Calculated properties

Q: What does HSE06 give for K at the Ba position (10-fold site) in Ba2V3O9 [P2_1] (1 in 4) (remark: doubtful)?
A: The theoretical widest gap near the Fermi level is 1.981 eV.

Task: estimate the HSE06 result for the neutral F vacancy (4-fold site) in CaF2 (calcium fluoride) [P-62m] (54-atom cell).
Answer: theoretical widest gap near the Fermi level 6.897 eV, theoretical gap between filled and empty levels 2.023 eV, net spin moment of the cell 1 μB and largest spin moment on one atom 0.050 μB
In the lab, undoped CaF2 (Fm-3m) shows a band gap of 11.8 eV (indirect).

Task: estimate the HLE17 result for hexagonal perovskite barium nickelate.
Answer: theoretical widest gap near the Fermi level 1.621 eV and theoretical gap between filled and empty levels 1.621 eV

Task: estimate the HSE06 result for Se substituting for Si in 2H-SiC [P63mc] (1 in 18).
Answer: theoretical widest gap near the Fermi level 1.236 eV and theoretical gap between filled and empty levels 0.518 eV
As measured, undoped SiC (2H, P63mc) has a band gap of 3.2 eV.

Task: estimate the HSE06 result for a sheet of LaPtI.
Answer: theoretical widest gap near the Fermi level 1.482 eV and theoretical gap between filled and empty levels 1.482 eV

Q: What does HSE06 give for a neutral P vacancy (site 2 of 2) in MgMn2P2O8F2 [P1] (30-atom cell) (remark: doubtful)?
A: The theoretical widest gap near the Fermi level is 2.080 eV, the theoretical gap between filled and empty levels is 2.080 eV, the net spin moment of the cell is 13 μB and the largest spin moment on one atom is 3.513 μB.

Q: What does r2SCAN+rVV10 give for Br at the At position (site 1 of 4) in CdAt3 [C2] (1 in 24)?
A: The theoretical widest gap near the Fermi level is 1.731 eV and the theoretical gap between filled and empty levels is 1.731 eV.

Task: estimate the DD-r2SCANH result for Al substituting for Hf in HfS3 [P21/m] (1 in 8).
Answer: theoretical widest gap near the Fermi level 1.011 eV, theoretical gap between filled and empty levels 0.934 eV, net spin moment of the cell 1 μB and largest spin moment on one atom 0.168 μB
Measurements on undoped HfS3 (monoclinic P2_1/m, P21/m) find a band gap of 2.45 eV (single crystal, UV-VIS absorption).

Task: estimate the HSE12 result for an atomically thin sheet of Sb6S4Te5.
Answer: theoretical widest gap near the Fermi level 1.242 eV and theoretical gap between filled and empty levels 1.242 eV

Task: estimate the HSE06 result for Hf substituting for Pb in rock-salt PbSe [Fm-3m] (12.5% Hf).
Answer: theoretical widest gap near the Fermi level 0.877 eV and theoretical gap between filled and empty levels 0.000 eV
In the lab, undoped PbSe (Fm-3m) shows a band gap of 0.27 eV (approximate).

Task: estimate the RS-DDH result for Hf at the Y position (next to 1 Cl) in Y2I2Cl [C2/m] (1 in 12).
Answer: theoretical widest gap near the Fermi level 1.070 eV, theoretical gap between filled and empty levels 1.070 eV, net spin moment of the cell 1 μB and largest spin moment on one atom 0.449 μB

Task: estimate the TASK result for S at the I position (2-fold site) in a sheet of PdTeI2 (12.5% S).
Answer: theoretical widest gap near the Fermi level 0.549 eV and theoretical gap between filled and empty levels 0.000 eV